Simulation summary

Formula & Symmetry & Case & Theory & Remark & Result & expt. \\
\hline
clean copper (111) surface & - & dichlorobis(cyclopentadienyl)hafnium adsorbed on a full inhibitor layer of acetic acid (bound by AcOH → C2H3O2* + ½ H2; 6.7 per nm²), less one molecule per cell,, 1.48 nm² surface unit cell, gas-phase pressure of 10 Pa & transition-state theory on rev-vdW-DF2//r²SCAN+rVV10 & not checked against measurements; the inhibitors move aside, over an unknown barrier; with estimated vibrations & log10 of the equilibrium site occupancy (fraction of sites) by the intact molecule at 250 °C, neglecting reactions -10.2 & - \\
dissociative electron ionisation of an isolated RhI molecule (products: Rh, I⁺, 2 e⁻) & - & - & ωB97M-V//ωB97X-D3(BJ) & not checked against measurements; includes a large, rough spin-orbit shift; a ground state's spin is unsure; an atom's spin-orbit lowering may be too small & E$_{th}$ (thermochemical, 0 K) 13.06 eV & - \\
wurtzite GaN & P63mc & Al on Ga's site next to interstitial H, charge -1, atom: N with 3 Ga at 1.91 to 1.97 Å and 1 Al at 1.92 Å, 1.9 Å from the defect & PBEsol ΔSCF on r²SCAN geometries & such values missed their lab check & ΔBE(N 1s) vs. defect-free bulk -0.84 eV & - \\
polar o-phase (Pca21) HfO$_{2}$ (111) film with 5 layers of metal ions and vacuum on both sides & - & polar c axis, 45 Å² surface cell with 2 H$_{2}$O adsorbed per face and 1 H⁺ moved from the P+ face to the P− face & r²SCAN+rVV10 & not checked against measurements & cation interlayer relaxation Δd_1,2 vs. bulk (counted from the P+ surface) 0.1 %; cation interlayer relaxation Δd_2,3 vs. bulk (counted from the P+ surface) -0.2 %; cation interlayer relaxation Δd_3,4 vs. bulk (counted from the P+ surface) 0.0 %; cation interlayer relaxation Δd_4,5 vs. bulk (counted from the P+ surface) 0.0 % & - \\
tetragonal dihafnium silicide & No. 140 & exactly stoichiometric & PBEsol + transition-state theory with r²SCAN vibrations & the same calculation in r2SCAN missed its lab check on diffusion in compounds; a lower path may exist & E$_{a}$(Si, ∥ c, 300 °C) for net transport, non-tracer 4.22 eV; lg D of Si parallel to c at 100 °C, mass-transport diffusivity rather than tracer diffusivity, D in cm² s⁻¹ -57.0; lg D of Si parallel to c at 300 °C, mass-transport diffusivity rather than tracer diffusivity, D in cm² s⁻¹ -37.1; lg D of Si parallel to c at 400 °C, mass-transport diffusivity rather than tracer diffusivity, D in cm² s⁻¹ -31.6 & - \\
gas-phase dissociative ionization e⁻ + CH2=NH → H2CN⁺ (rearranged) + H + 2 e⁻ & - & parent molecule: methanimine & r²SCAN-D4//ωB97X-D3(BJ) & - & E$_{th}$ (thermochemical, 0 K) 11.17 eV & - \\
a-InGaZnO$_{4}$ cooled at a rate of 3 × 10¹² K/s & - & O atom (bonded to 1 In, 1 Ga and 1 Zn; 3.88 Å from the defect) at an O vacancy (charge 0; the missing O was bonded to 2 In and 1 Zn; nearest metals Zn at 1.6 Å, In at 1.9 Å, In at 1.9 Å, Ga at 3.3 Å and Zn at 3.6 Å) & r2SCAN & not checked against measurements; a learned potential made the glass; with the core hole its sign may differ & O 1s binding energy shift without final-state effects, relative to the O average in the defect-free film 0.35 eV; initial-state chemical shift of the O 1s XPS binding energy from the same atom's defect-free value -0.07 eV & - \\
gaseous ZnCpMe⁻ & - & doublet, rearranged, anion of: (cyclopentadienyl)(methyl)zinc & ωB97X-D3(BJ) & the ion is at best metastable & charge on the Zn atom from Hirshfeld population analysis (HPA) 0.05 e; Hirshfeld spin population on the Zn atom 0.70 & - \\
gaseous Mo(iPrCp)2H & - & name: hydridobis(isopropylcyclopentadienyl)molybdenum & r²SCAN-D4//ωB97X-D3(BJ) & not checked against measurements & IE_v 5.88 eV; vertical electron affinity (VEA) 0.54 eV; AEA 0.74 eV; vertical detachment energy of the anion 0.80 eV & - \\
dissociation of adsorbed CH$_{3}$OH into adsorbed CH$_{2}$OH and H on Ru(0001) at an EtCp precoverage of 1.9 nm⁻² & - & slab cell with a surface area of 1.59 nm² & RPBE//rev-vdW-DF2 & not checked against measurements & reaction energy for separately adsorbed reactants and products 0.32 eV & - \\
Mo(NH)Br$_{2}$* → MoBr$_{2}$* + NH* on the Mo/N-terminated β-Mo$_{2}$N(001) surface & - & - & optB88-vdW//rev-vdW-DF2 & this method puts whole depositions too far uphill & reaction energy for separately adsorbed reactants and products -0.24 eV & - \\
cubic Lu$_{3}$SnC & No. 221 & relaxed using the r2SCAN functional & r²SCAN + Boltzmann transport with a constant mean free path & this method missed its lab check & apparent carrier density 1/(e·abs(⟨R$_{H}$⟩)) at 295 K 0.972 ×10²² cm⁻³; μ$_{H}$(295 K) per nm of mean free path 3.11 cm²/Vs & - \\
tetragonal ruthenium dioxide & No. 136 & - & RPBE on rescaled r²SCAN geometries & run without spin, though r2SCAN would give the crystal moments & E$_{f}$ -0.84 eV atom⁻¹ & formation enthalpy -305.1 kJ/mol (298 K, Kubaschewski thermochemical tables) \\
K single atom + V_S(top) + V_S(bottom), same column, in free-standing 1H-TaS$_{2}$ monolayer & - & - & rev-vdW-DF2 & the same calculation in r2SCAN+rVV10 missed its lab check; a lower state that displaces an atom of the sheet isn't counted & E$_{ads}$ at the most favorable site, referenced to the isolated atom, positive for binding 3.12 eV; ΔE at the most stable site vs. bulk K -2.29 eV; relative energy of the deepest site (zero: adatom on pristine sheet) 0.28 eV & - \\
polar orthorhombic (Pca21) Hf$_{0.5}$Zr$_{0.5}$O$_{2}$ with Te on 6.25% of the cation sites & - & zero external stress, one Hf$_{15}$Zr$_{15}$Te$_{2}$O$_{64}$ SQS supercell, one domain, index 1 for the long axis and 3 for the polar axis, pointing along P relative to fluorite & PBEsol & not checked against measurements & e33 -1.11 C/m2; e31 -1.58 C/m2; e32 -1.37 C/m2; e15 -0.29 C/m2; e24 0.66 C/m2 & - \\
gas-phase reaction V(NtBu)Et3 → V(NtBu)Et2 + Et & - & - & CCSD(T)//PBE0-D3(BJ) & - & bond dissociation enthalpy at 298 K 224.0 kJ mol⁻¹ & - \\